DFT results

SevenNet-0 (machine-learned potential) predicts that a sheet of SnTe2 has a lowest Γ-point phonon frequency excluding acoustic modes (imaginary reported as negative) of 56.70 1/cm.

r²SCAN gives Hf2ScKO6 [P4/mmm] a computed Eg (direct) of 2.397 eV.

PBEsol gives delafossite copper(I) aluminate [R-3m] (remark: without LO-TO splitting) a highest phonon wavenumber at q = 0 (without LO–TO splitting) of 753 1/cm. As measured, it has a highest zone-centre phonon of 767 cm⁻¹ (delafossite, powder, Raman spectroscopy).

r²SCAN predicts that Na3As-type trirubidium arsenide ((0001) biaxial strain, ε = +2%) has a computed Eg (direct) of 0.264 eV.

GFN1-xTB (tight binding) predicts that Ga5BP6 [Cm] has a bulk modulus of 77 GPa.

PBEsol predicts that Li7VO6 [R3] has a hole conductivity effective mass (directional harmonic mean) of 1.074 m₀, a polycrystalline shear modulus in the Voigt-Reuss-Hill approximation of 51.78 GPa, a Young's modulus (Voigt–Reuss–Hill average) of 132.4 GPa, an elastic stiffness coefficient c11 of 160.9 GPa and an elastic stiffness coefficient c12 of 76.96 GPa.

LDA gives NiCoSi2 [P4/mmm] ((100) biaxial strain, ε = -3.6%) a N(E) within ~0.2 eV of EF of 0.560 states/eV per atom, a strain energy per atom of 8.130 meV atom⁻¹ and an average in-plane stress (tensile positive) of -2.345 GPa.

PBEsol gives HfMo3N4 [P2/m] a N(E) within ~0.2 eV of EF of 0.438 states/eV per atom.